First-principles data

Within rSCAN, AlPSiS (P3m1, no. 156) (remark: doubtful: it includes the strain energy of another functional's geometry) is found to have an E_form of -0.6 eV/atom. Within PBEsol+DMFT, Pt2Co2Fe3Mn3 (P4mm, no. 99) is found to have a calculated energy band gap of 0.0 eV. ruthenium dioxide (RuO2) (C2/m, no. 12) (+0.5% biaxial strain parallel to (001)) was studied in DFT-r2SCAN, where its cell volume per atom equals 11 Å^3/atom. Experiment gives unstrained RuO2 (P42/mnm) a volume of 10.45 Å³/atom (diffraction). Within r2SCAN+rVV10, SnVW2S8 (Imm2, no. 44) is found to have a net magnetic moment μ of 0.1 μB/atom. CuTa9 (Cmmm, no. 65) (P = 4.5 GPa) was studied in DFT-HSE06, where its mean density of states in a window of roughly ±0.2 eV centred on E_F equals 0.842 states/eV per atom. AlCoMn (I4mm, no. 107) was studied in DFT-HSE06, where its net magnetic moment μ equals 1.7 μB/atom. Within rVV10, C7H16F3NO3S (P-1, no. 2) (P = 0.5 GPa) (remark: doubtful: the cell isn't fully relaxed) is found to have a m_e* of 1.20 m₀. Within DFT-r2SCAN, Ti3VCN (Amm2) (remark: doubtful: it includes the strain energy of another functional's geometry) is found to have an E_form of -1.1 eV/atom. Within DFT-r2SCAN, AlInTe2 (I4/mcm, no. 140) (starting from the I4/mcm structure) is found to have an E_form of -0.5 eV/atom. InCsTe (Cmcm, no. 63) was studied in PET-OMat-S (machine-learned potential), where its cell volume per atom equals 44 Å^3/atom. KNbS2 (P-6m2) was studied in MS2, where its calculated E_g^dir equals 1.298 eV. Al3ScN4 (Amm2, no. 38) (ordered C2 structure) was studied in DFT-r2SCAN, where its median photon energy hν for optical transitions equals 7.821 eV and its configurational energy (Amm2 ordering taken as zero) equals 0.067 meV per atom.